First-principles data

DFT-r2SCAN run on ordered ZnS₀.₆₂₅Se₀.₃₇₅ (space group P3m1), ε_biax = +2% in the (0001) plane, all other strains zero finished: calculated band gap E_g = 1.9 eV
GW (G0W0@PBE) run on B1 aluminum nitride finished: calculated band gap E_g = 6.0 eV [measured: AlN (adamantine, P63mc): band gap 6.2 eV (300 K)]
LDA (VWN) run on hexagonal Gd2O3 (space group P-3m1), +0.5% biaxial strain in the (0001) plane finished: calculated band gap E_g = 2.8 eV [measured: unstrained Gd2O3 (Ia-3): band gap 5.4 eV (at an unstated temperature)]
PW91 run on Co1 Fe2 (space group Cmmm) finished: calculated band gap E_g = 0.0 eV
DFT-PBEsol run on Ge1 O6 Si1 Sn1 (space group P2) finished: calculated band gap E_g = 2.7 eV
DFT-PBEsol run on O5 Sn1 W1 (space group I4mm) finished: calculated band gap E_g = 2.3 eV
GW (G0W0@PBE) run on Ca1 Hf1 O2 S1 (space group P4/mmm), pressurized to 6 GPa finished: calculated band gap E_g = 3.6 eV
HSE03 run on ordered In₀.₅Ga₀.₅P₀.₂₅Sb₀.₇₅ (space group Amm2), biaxially strained by +0.8% in the (001) plane finished: calculated band gap E_g = 0.0 eV
DFT-PBEsol run on Al2 La1 O6 Sc1 (space group R32) finished: calculated band gap E_g = 3.7 eV
DFT-PBEsol run on Li4 Nb1 O4 (space group I4/m), biaxially strained by +1.5% in the (001) plane finished: calculated band gap E_g = 0.0 eV
DFT (LDA) run on ZnPbS2 (space group R-3m) finished: calculated band gap E_g = 0.0 eV
PBE+D3 run on ordered Sn₀.₅Si₀.₅O₂ (space group P4̄2₁m), ε_biax = +1.5% in the (001) plane, all other strains zero finished: calculated band gap E_g = 1.3 eV